DFT results

When cubic TiMnCoSn in F-43m (-1.5% biaxial strain parallel to (001)) is calculated with LAK, the volume is 13.9 Å³ per atom. We ran PBEsol+D3(BJ) on trigonal InGaSe₂ in P3m1 (P = 0.5 GPa) and found that its volume is 24.7 Å³ per atom. When rock-salt GeS in Fm-3m is calculated with HSE, the volume is 19.5 Å³ per atom. As measured, GeS (Pnma) has a volume of 20.54 Å³/atom (diffraction). We ran r2SCAN+D3(BJ) on monoclinic La₂TeSeS in P2/m and found that its volume is 33.9 Å³ per atom.